{"formula": "CuRh2P2I2", "sg": "F-43m", "xc": "MACE-MPA-0 (machine-learned potential)", "lowest optical phonon frequency at Γ (imaginary shown as negative) [1/cm]": 42.06}
{"formula": "ordered Ge₂.₅Si₀.₅N₄", "sg": "I4̄", "xc": "PBEsol", "formation energy per atom [eV atom⁻¹]": -0.3}
{"formula": "W₃HfGe₂Si₆", "sg": "Cm", "xc": "r2SCAN", "density of states N(E) averaged over approximately EF ± 0.4 eV [states/eV per atom]": 0.230}
{"formula": "In₂SrS₄", "sg": "Cccm", "case": "applied [010]–[100] shear of +1.5%", "xc": "PW91", "directionally averaged hole effective mass (harmonic mean) [mₑ]": 0.961}
{"formula": "AlFe", "sg": "Pm3̄m", "xc": "PBE", "density of states N(E) averaged over approximately EF ± 0.2 eV [states/eV per atom]": 1.116, "avg. Fermi velocity vF [10⁵ m/s]": 3.041, "spin polarisation in the vicinity of the Fermi level [%]": -77.22, "highest spin moment of any atom [μB]": 0.748, "expt.": "ordered moment 0 μB (for Fe)"}
{"formula": "Co₆TaTi", "sg": "P4/mmm", "xc": "PBE", "density of states N(E) averaged over approximately EF ± 0.2 eV [states/eV per atom]": 1.051}
{"formula": "ordered Al₀.₇₅Ga₀.₂₅P", "sg": "Cm", "case": "[010] axis strained uniaxially by +3.6%", "xc": "PBEsol", "maximum first-shell bond length around aluminum [Å]": 2.391, "⟨ε⊥⟩ [%]": -0.937}
{"formula": "MoZrSe₄", "sg": "P6̄m2", "xc": "GFN1-xTB (tight binding)", "remark": "doubtful: it relaxed to a cell whose proportions differ from the given one's by over 8%", "lowest optical phonon frequency at Γ (imaginary shown as negative) [1/cm]": 10.91}
{"formula": "TiSi2O6", "sg": "C2", "case": "-0.75% biaxial strain in the (001) plane", "xc": "PBE", "strain energy [meV per atom]": 0.342, "mean biaxial stress (tension positive) [GPa]": -0.486}
{"formula": "ordered W₀.₅Mo₀.₅", "sg": "Cmmm", "case": "[001] axis strained uniaxially by +0.5%", "xc": "EAM (force field)", "average volume per atom [Å3/atom]": 16}
{"formula": "Co2SSe", "sg": "P3m1", "xc": "rev-vdW-DF2", "density of states N(E) averaged over approximately EF ± 0.4 eV [states/eV per atom]": 0.956}
{"formula": "10H-ZnS", "case": "(0001) plane strained biaxially by +0.5%", "xc": "HSE06@PBE", "calculated band gap [eV]": 3.4, "expt.": "ZnS (phase not stated): band gap 3.8 eV (n-type)"}
{"formula": "CdCaGeP₂", "sg": "P6₃mc", "xc": "SevenNet-l3i5 (machine-learned potential)", "K0 [GPa]": 41}
{"formula": "GaAl2As3", "sg": "I-4m2", "xc": "PBEsol+D3(BJ)", "directionally averaged hole effective mass (harmonic mean) [mₑ]": 0.193}
{"formula": "ordered Cd₀.₅Zn₀.₅S", "sg": "R3m", "case": "(0001) plane strained biaxially by -2%", "xc": "PBE", "strain energy [meV per atom]": 6.755, "mean biaxial stress (tension positive) [GPa]": -2.277}
{"formula": "SiO₂", "sg": "Pna2₁", "case": "[001] axis strained uniaxially by +0.8%", "xc": "BKS (force field)", "remark": "doubtful: it relaxed to a cell whose proportions differ from the given one's by over 8%; without LO-TO splitting", "highest optical phonon frequency at Γ [1/cm]": 1262, "expt.": "unstrained SiO2 (P42/mnm): highest zone-centre phonon 966.2 cm⁻¹ (Raman)"}